Simulation summary

When the (110) CuRh5 surface in P4/mmm, no. 123 (slab thickness = 5.7 Å) is calculated with DFT-r2SCAN, the density of states N(E) averaged over approximately EF ± 0.2 eV is 1.697 states/eV per atom. When a (001) film of InRh2Ta2 (around 8 Å in thickness, indices relative to the ordered structure's axes, outermost Ta exchanged for V) is calculated with DFT-PBEsol, the work function Φ is 3.90 eV. We ran N12 on La4Te3S in R-3m, no. 166 (remark: doubtful: it includes the strain energy of another functional's geometry) and found that its formation energy is -1.65 eV per atom. We ran DFT-r2SCAN on Sb substituting for Se (next to 1 In and 3 Zn) in AlInZn3Se6 in R3, no. 146 (1/18 substitution) and found that its cell parameter a is 6.960 Å, its unit-cell edge length c is 19.85 Å, its mean dopant–neighbour distance over the 4 closest atoms is 2.653 Å and its relative change in mean atomic volume is 1.747 %. When a (100) film of Ni2Si (roughly 8 Å in thickness, outermost Ni sites occupied by Co) is calculated with HISS, the net magnetic moment μ is 0.19 Bohr magnetons per atom. When RuScSr2O6 in R-3, no. 148 is calculated with M08-SO (remark: not the ground state), the computed maximum gap around the Fermi energy is 5.832 eV, the computed HOMO-LUMO energy gap ΔEHL is 5.832 eV and the max. atomic spin moment ms is 2.440 Bohr magnetons. In the lab, RuScSr2O6 (P21/c) shows an ordered moment of 1.97 μB (for Ru, 3 K, neutron powder diffraction). When S substituting for O in ZnSrC2O6 in R-3, no. 148 (1/24 substitution) is calculated with DFT-HSE06, the computed maximum gap around the Fermi energy is 5.054 eV and the computed HOMO-LUMO energy gap ΔEHL is 5.054 eV. We ran HSE03 on a sheet of RhBiBr6 and found that its ionization potential (IP) is 7.14 eV. When the (10-10) IrSc6As2 surface in P-62m, no. 189 (slab thickness = 12.6 Å) is calculated with DFT-r2SCAN, the mean nearest-neighbor separation is 2.743 Å, the film thickness (nucleus to nucleus) is 11.04 Å and the shortest interatomic distance is 2.604 Å. When Mo substituting for Sc (site 3 of 3) in Sc5S6 in C2/m (1 in 15) is calculated with GAM, the energy of substitution is 3.82 eV. When Br substituting for O in α-SnO (1/16 substitution) is calculated with r2SCAN+rVV10, the energy of substitution is 4.01 eV. We ran TASK on the (110) Sn2Ag2Au3 surface in C2/m, no. 12 (slab thickness = 7.6 Å) (remark: doubtful: the cells may differ in a second way, such as a distortion that only some of them made, so their differences needn't come from the stated change) and found that its work function Φ is 4.17 eV. We ran DFT-HSE06 on the (110) Ti8C3N2 surface in C2/m, no. 12 (slab thickness = 15.4 Å) (remark: doubtful: it includes the strain energy of another functional's geometry) and found that its surface energy γ is 2.57 J m⁻². We ran DFT-PBEsol on GaRhSr2 in R3m, no. 160 and found that its density of states N(E) averaged over approximately EF ± 0.4 eV is 0.771 states/eV per atom. When SnPtRuTi in Imm2, no. 44 is calculated with DFT-PBEsol, the volume per atom is 15.6 A^3/atom. We ran DFT (LDA) on the (100) surface of LaInOSe2 in P4/nmm (6.1 Å film) and found that its computed energy gap is 0.74 eV. We ran r2SCAN+D3(BJ)-ATM on Sc substituting for Ba (6-fold site) in Ba3P2O8 in R-3m (8.33% Sc) and found that its total magnetization of the cell is 1 Bohr magnetons. When GaAuSe2 in P42/m, no. 84 is calculated with EV93, the computed energy gap is 2.61 eV. We ran DFT-r2SCAN on Ni6AlCu in C2/m and found that its volumetric mass density is 8.452 g cm⁻³, its mean nearest-neighbor separation is 2.470 Å and its mean bond length at the Al site for 12-fold coordination is 2.492 Å. When AlIrO4 in Cmmm, no. 65 is calculated with DFT-PBEsol, the density of states N(E) averaged over approximately EF ± 0.2 eV is 0.393 states/eV per atom, the G_VRH is 119.3 GPa, the VRH-averaged elastic modulus E is 307.2 GPa, the ν (Hill average) is 0.287, the speed of sound (longitudinal, polycrystalline) is 7.079 km s⁻¹ and the polycrystalline shear wave velocity is 3.868 km s⁻¹. When the (100) Ag3PTe4 surface in Pmn21, no. 31 (slab thickness = 13.0 Å) is calculated with HSE03, the computed energy gap is 1.11 eV. We ran DFT-PBEsol on TiTaCu in P4/nmm and found that its formation energy is -0.08 eV per atom. When CaOCl in C2/m, no. 12 is calculated with r2SCAN+D3(BJ)-ATM (remark: doubtful), the CBM effective mass is 1.28 m_0. We ran WC on LaBaSb in I4/mmm, no. 139 and found that its density of states N(E) averaged over approximately EF ± 0.4 eV is 1.144 states/eV per atom. When Ge substituting for C (site 4 of 6) in V3NbTa4C8 in Pmm2, no. 25 (1/16 substitution) is calculated with SevenNet-l3i5 (machine-learned potential), the energy of substitution is 3.16 eV. When a sheet of CaO4Cl2 in Ccce (1 layer) is calculated with DFT (LDA), the EA is 1.87 eV. When the (001) C54 TiGe2 surface in Fddd, no. 70 (slab thickness = 4.4 Å) is calculated with DFT-PBEsol, the density of states N(E) averaged over approximately EF ± 0.2 eV is 0.750 states/eV per atom. When a (110) film of SnCsS3 (roughly 7 Å in thickness, outermost S sites occupied by O) is calculated with HISS, the ionization potential (IP) is 5.78 eV. We ran r2SCAN+rVV10 on a neutral vacant Ru site in Ru3Te8 in R-3, no. 148 (33-site supercell, μ_Ru at the Ru-rich limit) and found that its formation energy E_f is 1.41 eV. We ran DFT-PBEsol on a neutral Sc vacancy (site 1 of 4) in Sc4In2AlN7 in Cm (42-atom cell) (remark: doubtful: the cell isn't fully relaxed) and found that its computed maximum gap around the Fermi energy is 1.745 eV and its computed HOMO-LUMO energy gap ΔEHL is 0.000 eV. We ran DFT-r2SCAN on I substituting for S (next to 4 Cd) in HgCd3S4 in P-4m2, no. 115 (1/16 substitution) and found that its cell parameter a is 4.223 Å, its unit-cell edge length c is 11.87 Å, its mean dopant–neighbour distance over the 4 closest atoms is 2.979 Å and its relative change in mean atomic volume is 3.570 %. We ran r2SCAN+SOC on As substituting for P (next to 3 Mo and 3 Ta) in Mo4NbTaP6 in P-6m2, no. 187 (1/18 substitution) (remark: doubtful: it includes the strain energy of another functional's geometry) and found that its energy of substitution is 0.87 eV.